With PBEsol, we obtain for the As_{Nb} defect in scheelite LaNbO₄ (substituted fraction x = 1/10) a theoretical largest energy gap near the Fermi level of 4.160 eV and a theoretical E_LUMO − E_HOMO of 4.160 eV. Experimentally, LaNbO4 (C2/c) has an optical gap of 4.35 eV (from a fit that allows for excitons, at an unstated temperature, by diffuse reflectance, on a powder).
Calculations on Ta substituting for W in WMo2Cr in P4mm (1 in 8) with r2SCAN yield an average DOS within approximately ±0.4 eV of the Fermi level of 0.555 states/eV per atom.